Calculated properties

| Crystal | Symmetry | Case | Theory | Remark | Highest Γ-point phonon frequency [cm⁻¹] | measured |
|---|---|---|---|---|---|---|
| TiO2 (titanium oxide) | Pna2_1, orthorhombic | +1% uniaxial strain parallel to [010] | DFT (PBEsol) | without LO-TO splitting | 994 | unstrained TiO2 (rutile, P42/mnm): highest zone-centre phonon = 826 cm⁻¹ (Raman) |
| ordered Mg0.5Zn0.5S0.75Te0.25 | P3m1, trigonal | pressurized to 6 GPa | PET-MAD-S 1.6 (machine-learned potential) | without LO-TO splitting | 448 | - |
| La3Y3Bi3Te2Se | Cm, monoclinic | pressurized to 1 GPa | DFT (r2SCAN) | without LO-TO splitting | 161 | - |
| Hf5Cd intermetallic | P4/mmm, tetragonal | -1% uniaxial strain parallel to [100] | DFT (PBEsol) | without LO-TO splitting | 143 | - |
| ordered Al0.25In0.375Ga0.375N | P3m1, trigonal | - | DFT (PBEsol) | without LO-TO splitting | 789 | - |
| LiSr2AgO4 | P4/mmm | +3% uniaxial strain along [001] | HSEsol | without LO-TO splitting | 629 | - |
| Rb2AgRhF6 (rubidium silver rhodium fluoride) | Fm-3m, cubic | lattice fixed to that of Cs2AgRhF6 | DFT (PBEsol) | without LO-TO splitting | 476 | - |
| baddeleyite-type TaNO | - | (010) biaxial strain, ε_∥ = +1.6%, ε_⊥ = 0 | DFT (PBEsol) | without LO-TO splitting | 800 | unstrained TaNO (P21/c): highest zone-centre phonon = 835 cm⁻¹ (powder, Raman at ambient conditions) |
| La2FeZnO6 | R-3 | at 5 GPa | CHGNet 0.3.0 (machine-learned potential) | without LO-TO splitting | 645 | - |
| Na2ZnSiSe2S2 | C2, monoclinic | - | MACE-MPA-0 (machine-learned potential) | without LO-TO splitting | 479 | - |
| ordered Cs0.5K0.5HI2 | I422, tetragonal | - | DFT (r2SCAN) | without LO-TO splitting | 756 | - |
| LaSc2Ni intermetallic | P4/mmm, tetragonal | - | DFT (PBEsol) | without LO-TO splitting | 234 | - |
| MoPdGeSi | Pmn21 | - | DFT (r2SCAN) | without LO-TO splitting | 379 | - |
| Sr2Mn2OSe2F2 | I4/mmm, tetragonal | - | hybrid DFT (HSE06) | without LO-TO splitting | 441 | - |
| Ca3SiO | Imma, orthorhombic | +1% biaxial strain parallel to (001) | PET-MAD-S 1.6 (machine-learned potential) | without LO-TO splitting | 391 | - |
| GaSeCl | P2_1/m, monoclinic | - | r²SCAN+D3(BJ) | without LO-TO splitting | 425 | - |
| ordered AlP0.5As0.375Sb0.125 | P3m1, trigonal | - | DFT (r2SCAN) | without LO-TO splitting | 466 | - |
| BeCN2 | I-42d, tetragonal | pressurized to 12 GPa | DFT (PBEsol) | without LO-TO splitting | 2222 | - |
| Sc4SnO8 (scandium tin oxide) | C2/m, monoclinic | - | MACE-MPA-0 (machine-learned potential) | without LO-TO splitting | 703 | - |
| Ti4ZnInO2 (titanium zinc indium oxide) | P-6m2, hexagonal | -2.4% biaxial strain parallel to (10-10) | DFT (PBEsol) | without LO-TO splitting | 535 | - |
| Cd2Pb2SeS3 | C2 | - | PET-MAD-S 1.6 (machine-learned potential) | without LO-TO splitting | 242 | - |
| CaRh3SiGe | P-6m2 | - | hybrid DFT (HSE06) | without LO-TO splitting | 396 | - |
| ordered In0.25Al0.5Ga0.25P0.5Sb0.5 | Pm, monoclinic | lattice fixed to that of InAl2GaAs2Sb2 | DFT (r2SCAN) | without LO-TO splitting | 401 | - |
| MnB2 (manganese boride) | P6_3/mmc, hexagonal | - | hybrid DFT (HSE06) | doubtful; without LO-TO splitting | 686 | - |
| ordered Cd0.75Zn0.25S0.25Te0.75 | P3m1, trigonal | - | Stillinger-Weber (force field) | without LO-TO splitting | 341 | - |
| Mo4ZnGeC2 | P-6m2 | - | PET-OMAD-S (machine-learned potential) | without LO-TO splitting | 631 | - |
| BeZn3Te4 | Pm | - | DFT (PBEsol) | without LO-TO splitting | 441 | - |
| ZnCd2Se3 (zinc cadmium selenide) | Cc, monoclinic | - | DFT (r2SCAN) | without LO-TO splitting | 207 | - |
| Pt2B | P63/mmc | +3.38% shear strain between [0001] and [11-20] | DFT (r2SCAN) | without LO-TO splitting | 522 | - |
| YRu2P2 (yttrium ruthenium phosphide) | I4/mmm, tetragonal | - | DFT (r2SCAN) | without LO-TO splitting | 414 | - |
| TaW2MoCo2 | Fmm2 | - | DFT (PBEsol) | without LO-TO splitting | 355 | - |
| Al2PSb | Pmc21 | +2.4% uniaxial strain along [001], other dimensions held | r²SCAN+D3(BJ)-ATM | without LO-TO splitting | 407 | - |